Computed values

formula, symmetry, system, method, remark, result, observed
GeSi5, C222, -, SG4, doubtful: the gap is so narrow that the bands may be inverted, mean electron effective mass 0.31 m_e, -
higher manganese silicide Mn₄Si₇, -, -0.8% strain applied along the [001] axis, HISS, -, calculated smallest direct gap 1.575 eV, "Mn4Si7 (P-4c2): smallest direct gap = 0.9 eV (film, optical absorption)"